Calculated properties

1. Mg1 Pb2 Se1 Te2 [P3m1], Ag dopant on a Pb site (next to 6 Te), on 1 of 8 sublattice sites: PBEsol a 4.276 Å, c lattice constant 10.70 Å, average bond length at the dopant site (6 nearest neighbors) 3.018 Å, volume change per atom -2.892 %
2. Al1 As2 In1 [P3̄m1]: r2SCAN a 3.867 Å, c lattice constant 6.398 Å, mass per unit volume 5.846 g cm⁻³, average nearest-neighbour interatomic distance 2.698 Å, separation of the closest pair of atoms 2.646 Å
3. W3MoSSe7 [P3m1], Ta substituting for W (site 3 of 3), 1 in 9: PBE+D3(BJ) a 3.277 Å, c lattice constant 25.29 Å, average bond length at the dopant site (6 nearest neighbors) 2.562 Å, volume change per atom 0.441 %
4. Hf1 S2 Te2 Zr1, nanosheet: PBE a 3.809 Å, b lattice parameter 6.588 Å, average nearest-neighbour interatomic distance 2.670 Å, z_max − z_min of the atomic positions 3.797 Å, average nearest-neighbor distance around Te (CN = 3) 2.904 Å
5. Ba1 Nb2 O11 V2 [R3̄m]: PBE a 5.600 Å, c lattice constant 28.61 Å
6. rock-salt LaSe, N dopant on a Se site, on 1 of 16 sublattice sites: LDA a 5.944 Å, average bond length at the dopant site (6 nearest neighbors) 2.668 Å, volume change per atom -1.943 %
7. corundum-type Ga₂O₃: PBEsol a 5.006 Å, c lattice constant 13.46 Å, mass per unit volume 6.394 g cm⁻³, average nearest-neighbour interatomic distance 1.932 Å, separation of the closest pair of atoms 1.932 Å [measured: a = 4.979, c = 13.429 Å (α (corundum type), 297 K, X-ray diffraction), density 6.44 g/cm³ (alpha)]
8. S2 Sn1 [I4₁/amd], P dopant on a S site, on 1 of 16 sublattice sites: PBEsol a 7.329 Å, c lattice constant 10.40 Å, average bond length at the dopant site (3 nearest neighbors) 2.587 Å, volume change per atom 0.579 %
9. Al1 Ga1 In2 P4 [P1], ε_biaxial = -2%, strain plane (001) in the ordered-cell basis: PBEsol a 3.918 Å, b lattice parameter 6.787 Å, c lattice constant 7.045 Å
10. Ge1 N8 Si3 Sn2 [Pm]: PBE a 7.983 Å, b lattice parameter 3.116 Å, c lattice constant 8.128 Å, mass per unit volume 4.710 g cm⁻³, average nearest-neighbour interatomic distance 1.815 Å, β angle of the conventional unit cell 118.0 deg
11. C1 Si3 [C2/m], B dopant on a C site, 25% B-doped: r2SCAN a 11.82 Å, b lattice parameter 3.378 Å, c lattice constant 6.148 Å, average nearest-neighbor distance at the doped site 1.694 Å, volume change per atom 0.636 %
12. Al4 Cu1 Ti1 [Amm2]: PBE a 3.866 Å, b lattice parameter 3.942 Å, c lattice constant 11.98 Å, mass per unit volume 3.990 g cm⁻³, average nearest-neighbour interatomic distance 2.731 Å, separation of the closest pair of atoms 2.709 Å
13. Pd1 Se1 Te1 [P3m1], Br dopant on a Te site, on 1 of 9 sublattice sites: PBEsol a 3.896 Å, c lattice constant 4.876 Å, average bond length at the dopant site (3 nearest neighbors) 2.630 Å, volume change per atom -0.056 %
14. Al2 As1 P1 [P3̄m1], Sn dopant on an Al site (site 2 of 5), on 1 of 24 sublattice sites: PBE a 3.708 Å, c lattice constant 23.73 Å, average bond length at the dopant site (8 nearest neighbors) 2.770 Å, volume change per atom 1.589 %
15. MgZnSe2 [R-3m]: PBE a 3.851 Å, c lattice constant 18.85 Å
16. Al8 Cd1 Cu3 [Cmmm]: PBEsol a 8.220 Å, b lattice parameter 11.92 Å, c lattice constant 4.089 Å
17. MoSeTe [P-6m2], P substituting for Se, under -2.4% of biaxial strain in the (0001) plane, 25% P: rev-vdW-DF2 a 3.334 Å, c lattice constant 13.43 Å, average bond length at the dopant site (3 nearest neighbors) 2.409 Å, volume change per atom -2.028 %
18. C1 W1 Zr1 [P3m1], Mn dopant on a Zr site, on 1 of 9 sublattice sites: PBE a 3.119 Å, c lattice constant 5.040 Å, average bond length at the dopant site (3 nearest neighbors) 2.156 Å, volume change per atom -2.166 %
19. Ag1 Al1 Cu2 Li4 [R3̄m]: PBEsol a 4.255 Å, c lattice constant 21.01 Å, mass per unit volume 4.382 g cm⁻³, average nearest-neighbour interatomic distance 2.566 Å, separation of the closest pair of atoms 2.541 Å
20. As5 In8 P3 [P2], Sn dopant on an In site (site 5 of 5), 12.5% Sn-doped: r2SCAN a 8.617 Å, b lattice parameter 6.060 Å, c lattice constant 9.582 Å, average bond length at the dopant site (4 nearest neighbors) 2.689 Å, volume change per atom 1.963 %
21. Mo2 Se3 Te1 [P3̄m1], Br dopant on a Te site, on 1 of 6 sublattice sites: PBE+D3(BJ) a 3.320 Å, c lattice constant 25.95 Å, average bond length at the dopant site (3 nearest neighbors) 2.611 Å, volume change per atom -0.716 %
22. CsO3Cl [R3m]: PBE a 6.483 Å, mass per unit volume 3.334 g cm⁻³, average nearest-neighbour interatomic distance 1.869 Å, average nearest-neighbor distance around Cs (CN = 9) 3.325 Å [measured: a = 6.424, c = 8.254 Å (298 K, X-ray diffraction), density 3.57 g/cm³]
23. Mo1 Ni1 Ti2 [Fm3̄m]: PBEsol a 6.080 Å
24. Ge1 Si1 [P6̄m2], Al dopant on a Si site, 4.17% Al doping, +0.8% biaxial strain in the (0001) plane: r2SCAN a 3.938 Å, c lattice constant 6.456 Å, average bond length at the dopant site (4 nearest neighbors) 2.449 Å, volume change per atom 0.212 %
25. filled skutterudite LaFe₄P₁₂, Al dopant on a Fe site, 12.5% Al-doped: PBE a 7.885 Å, average bond length at the dopant site (6 nearest neighbors) 2.457 Å, volume change per atom 2.406 %
26. Nb3 Se8 Ta1 [P3m1]: PBE+D3(BJ) a 3.425 Å, c lattice constant 24.57 Å
27. WMo3Se2Te6 [Imm2]: rVV10 a 3.536 Å, b lattice parameter 28.18 Å, c lattice constant 6.114 Å
28. C2 Sc1 Ta1 [P6₃/mmc]: PBEsol a 3.201 Å, c lattice constant 10.31 Å
29. Al4 As1 P3 [R3m]: r2SCAN a 3.905 Å, c lattice constant 38.27 Å, mass per unit volume 2.719 g cm⁻³, average nearest-neighbour interatomic distance 2.378 Å, average nearest-neighbor distance around As (CN = 4) 2.426 Å
30. Cu1 Ni1 [C2/m]: PBEsol a 8.200 Å, b lattice parameter 2.476 Å, c lattice constant 4.310 Å, mass per unit volume 9.421 g cm⁻³, average nearest-neighbour interatomic distance 2.440 Å, β angle of the conventional unit cell 99.97 deg
31. Si7 Sn1 [Pmm2]: PBE a 3.962 Å, b lattice parameter 7.935 Å, c lattice constant 5.617 Å
32. Zn [Fm3̄m]: PBEsol a 3.823 Å, mass per unit volume 7.771 g cm⁻³, average nearest-neighbour interatomic distance 2.703 Å, separation of the closest pair of atoms 2.703 Å [measured: Zn (hcp, P63/mmc): density 7.14 g/cm³ (293 K)]